Calculated properties

| Compound | Symmetry | System | observed | Theory | Remark | Result |
|---|---|---|---|---|---|---|
| CeCu3B (cerium copper boride) | Pm-3m, cubic | at the lattice parameters of CeRh3B | - | LDA | doubtful | mean density of states in a window of roughly ±0.2 eV centred on EF 2.735 states/eV per atom; max. atomic spin moment ms 0.758 Bohr magnetons |
| Mg3LaSc2 | P4/mmm | - | - | SevenNet-l3i5 (machine-learned potential) | doubtful: it relaxed to a cell whose proportions differ from the given one's by over 8% | C44 31.10 GPa; Poisson's ratio (Hill) 0.351; polycrystalline longitudinal sound velocity 4.478 km s⁻¹; transverse sound velocity vt of the polycrystalline aggregate 2.143 km s⁻¹; elastic-constant Debye temperature TD 242.1 K |
| Ta2W3Ti2 intermetallic | R-3m, rhombohedral | - | - | PET-OMat-S (machine-learned potential) | - | formation energy per atom 0.01 eV/atom |
| CoPtNi4Al8 intermetallic | P2/m, monoclinic | - | - | r²SCAN | - | formation energy per atom -0.68 eV/atom |
| YNi2TaO6 | R3 | - | - | CHGNet 0.3.0 (machine-learned potential) | - | C44 50.00 GPa; Poisson's ratio (Hill) 0.336; polycrystalline longitudinal sound velocity 5.254 km s⁻¹; transverse sound velocity vt of the polycrystalline aggregate 2.614 km s⁻¹; elastic-constant Debye temperature TD 383.7 K |
| Bi2GeSe4 | R-3m, rhombohedral | +0.8% (0001) biaxial strain | - | PET-OMat-S (machine-learned potential) | - | cell volume per atom 26.6 Å³/atom |
| Ag2Cu2Al | Imm2 | -3% uniaxial strain along [100] | - | LDA | - | mean density of states in a window of roughly ±0.2 eV centred on EF 0.266 states/eV per atom |
| Sb2STe2 | P2/m | -2% uniaxial strain along [010] | - | rev-vdW-DF2 | - | cell volume per atom 29.8 Å³/atom |
| Fe2Pt7 intermetallic | P-31m, trigonal | +0.5% uniaxial strain parallel to [0001] | - | MS2 | - | mean density of states in a window of roughly ±0.2 eV centred on EF 0.821 states/eV per atom; spin polarization near EF -21.41 %; max. atomic spin moment ms 3.251 Bohr magnetons |
| rock-salt PuSb | - | +2.25% (001) biaxial strain | unstrained PuSb (Fm-3m): saturation moment per atom 0.335 μB (magnetization along the easy [100] axis) | mBEEF | - | magnetic moment per atom 2.51 Bohr magnetons per atom |
| HgPb4SSe4 | I4/m | - | - | vdW-DF-C09 | - | computed Eg 0.32 eV |
| CS2 | R-3c, rhombohedral | - | CS2 (Cmce): density 1.554 g/cm³ | HSE06+D3 | - | density ρ 1.391 g/cm3; average nearest-neighbor distance 1.542 Å; cell parameter a 12.54 Å; c-axis length 16.03 Å; mean radius of the first coordination shell around the sulfur site 1.542 Å |
| In | I4/mmm | +3% uniaxial strain along [001], other dimensions held | unstrained In (I4/mmm): refractive index 1.03 (at 633 nm) | r²SCAN | - | reflectivity R(λ = 589 nm) 88.60 %; index of refraction at 589 nm 1.133; extinction coefficient at 589 nm 5.933; index of refraction at 193 nm 0.130; extinction coefficient at 193 nm 1.801 |
| KTlBr2 (potassium thallium bromide) | R-3m, rhombohedral | - | - | SevenNet-0 (machine-learned potential) | - | formation energy per atom -1.43 eV/atom |
| NaCu2VS4 (sodium copper vanadium sulfide) | P-42m, tetragonal | +2.4% [110] uniaxial strain, lateral dimensions fixed | - | PBEsol+DMFT | - | computed Eg 1.16 eV |
| C6H5NTe3 | P21/m, monoclinic | pressure: 1 GPa | - | r2SCAN+D3(BJ) | - | density ρ 3.786 g/cm3; average nearest-neighbor distance 1.363 Å; mean radius of the first coordination shell around the tellurium site 2.054 Å |
| HfMo2Sn intermetallic | P21/m, monoclinic | - | - | PET-OMat-S (machine-learned potential) | without LO-TO splitting | top zone-centre optical mode 255 cm^-1 |
| GeIn2S4 | I-4m2, tetragonal | pressure: 4 GPa | - | r²SCAN | - | cell volume per atom 20.4 Å³/atom |
| AlRuNi2C (aluminum ruthenium nickel carbide) | P4/mmm, tetragonal | - | - | r²SCAN | - | cell volume per atom 11.2 Å³/atom |
| NpSbSe | P4/nmm, tetragonal | - | - | r²SCAN | - | cell volume per atom 26.4 Å³/atom |
| La2RhAl4Ge2 | I4/mmm | - | - | HSE06 | doubtful: it includes the strain energy of another functional's geometry | formation energy per atom -0.89 eV/atom |
| Ti6W5Al | Immm | - | - | SevenNet-l3i5 (machine-learned potential) | - | bulk modulus B 187 GPa |
| GeSSb4Te6 | P-3m1, trigonal | - | - | vdW-DF3-opt1 | doubtful: the gap is so narrow that the bands may be crossed or inverted | computed lowest direct bandgap 0.166 eV |
| In4AlAs5 (indium aluminum arsenide) | Cm, monoclinic | -0.75% (100) biaxial strain | - | PBEsol | - | cell volume per atom 26.8 Å³/atom |
| As3BiGaIn3 | P4/mmm, tetragonal | - | - | LDA | - | mean density of states in a window of roughly ±0.2 eV centred on EF 0.533 states/eV per atom |
| WRhNi2 intermetallic | I4/mmm, tetragonal | -0.5% (100) biaxial strain | - | PBEsol | doubtful: the average over energy may be far from the value at the Fermi level itself, and can even change the other way | mean density of states in a window of roughly ±0.2 eV centred on EF 0.705 states/eV per atom |
| KLaHf2O6 (potassium lanthanum hafnium oxide) | Amm2, orthorhombic | - | - | PBEsol | doubtful | formation energy per atom -3.40 eV/atom |
| Ba6Sr5CaMg4 | C2/m | +1% biaxial strain in the (010) plane | - | r²SCAN | - | cell parameter a 8.581 Å; cell parameter along the b axis 21.74 Å; c-axis length 8.581 Å; density ρ 2.904 g/cm3; average nearest-neighbor distance 3.820 Å; shortest Mg–neighbor distance in the first coordination shell 3.643 Å |
| Nb4Mn3Fe | Pmmm | +0.8% biaxial strain in the (010) plane | - | PET-OMat-S (machine-learned potential) | - | cell volume per atom 14.6 Å³/atom |
| Cs2F5NaNbO | I4mm, tetragonal | +1% uniaxial strain parallel to [110] | - | PBEsol | - | mean density of states in a window of roughly ±0.2 eV centred on EF 0.539 states/eV per atom; strain energy per atom -0.140 meV/atom; stress along the uniaxial loading direction (positive for tension) 0.467 GPa |
| AmBr2 (americium bromide) | P21/c, monoclinic | - | - | PBEsol+U+SOC | - | magnetic moment per atom 2.24 Bohr magnetons per atom |
| CLu2N2O2 | P-3m1, trigonal | - | - | PBEsol | - | electron effective mass 0.62 m_e |